Within GGA-PBEsol, monoclinic Ta3VO10 (space group No. 6) ((100) in-plane biaxial strain of +1.5%) is found to have a lowest zone-center optical phonon frequency (negative if imaginary) of -170.0 cm^-1. Within GGA-PBEsol, rhombohedral Li7TaO6 (space group No. 146) (same cell size and shape as Li7BiO6) (remark: doubtful) is found to have an electron effective mass of 2.23 m0. monoclinic YLuSi2O7 (space group No. 5) (uniaxial strain ∥ [010]: +2.25%, transverse dimensions constant) was studied in GGA-PBEsol, where its mean nearest-neighbour (NN) spacing equals 1.751 Å, its shortest Y nearest-neighbour distance equals 2.248 Å and its maximum distance from Y to its first-shell neighbors equals 2.338 Å. Within GGA-PBE, monoclinic Ga6Al2NP7 (space group No. 6) ((100) in-plane biaxial strain of -0.8%) is found to have an electron effective mass of 0.16 m0. Within CHGNet 0.3.0 (machine-learned potential), Cu3Au-type TiPt3 is found to have a volume per atom of 15.4 Å³ per atom. In experiments on TiPt3 (Pm-3m), the volume is 14.80 Å³/atom (diffraction). hexagonal close-packed iridium ((11-20) in-plane biaxial strain of -1.5%) was studied in MEAM (force field), where its volume per atom equals 13.9 Å³ per atom. In experiments on unstrained Ir (Fm-3m), the volume is 14.15 Å³/atom (diffraction). tetragonal Cu2Fe2O3 (space group No. 141) was studied in r²SCAN, where its maximum local spin moment equals 3.600 μ_B. Within MEAM (force field), monoclinic MnFe2 (space group No. 12) (remark: doubtful) is found to have a volume per atom of 12.0 Å³ per atom.